DFT results

| Formula | Space group | Theory | V/N [Å³ per atom] | measured |
|---|---|---|---|---|
| hexagonal Th7CoCu3Si9 (thorium cobalt copper silicide) | P-6 | r²SCAN | 20.8 | - |
| La9B3C6I5 | Pmmn | r²SCAN | 24.4 | - |
| monoclinic HfV2N3 (hafnium vanadium nitride) | C2/m | r²SCAN | 10.1 | - |
| trigonal B12HfIn9O36PbSc | P3 | r²SCAN | 10.8 | - |
| rhombohedral Mn2GaCr3S8 (manganese gallium chromium sulfide) | R-3m | r²SCAN | 18.6 | - |
| trigonal Al2CsHf2N10Sc5 | P-3m1 | r2SCAN+rVV10 | 12.3 | - |
| zircon-type LuO4V | I4_1/amd | r²SCAN | 12.8 | volume = 12.80 Å³/atom (298 K, diffraction) |
| hexagonal Ca5Si3 (calcium silicide) | P6_3/mcm | r²SCAN | 27.7 | Ca5Si3 (I4/mcm): volume = 27.13 Å³/atom (diffraction) |